Simulation summary

At the r²SCAN level, Bi substituting for Si in Si (Ia-3) (6.25% Bi) shows a unit cell dimension a of 6.763 Å, an average nearest-neighbor distance at the 4-coordinate dopant site of 2.709 Å and a ΔV_atom/V_atom of 5.223 %.
According to GGA-PBEsol, CePt (Cmcm) has a unit cell dimension a of 3.789 Å, a b-axis length of 10.91 Å, a lattice constant c of 4.342 Å, a volumetric mass density of 12.40 g/cm3, a mean NN distance of 2.919 Å and a shortest interatomic contact of 2.919 Å. In the lab, CePt (Cmcm) shows a = 3.884, b = 10.845, c = 4.516 Å (diffraction, on the paper's own axes).
At the r²SCAN level, Ag replacing Cd (AgCd) in Pb3CdSSe3 (P1, No. 1) (substituted fraction x = 1/4) shows a unit cell dimension a of 4.243 Å, a b-axis length of 7.318 Å, a lattice constant c of 7.351 Å, an average nearest-neighbor distance at the 6-coordinate dopant site of 2.911 Å and a ΔV_atom/V_atom of -0.903 %.
At the r²SCAN level, Sc3Zn2Ga (P-3m1, No. 164) shows a unit cell dimension a of 4.710 Å and a lattice constant c of 5.778 Å.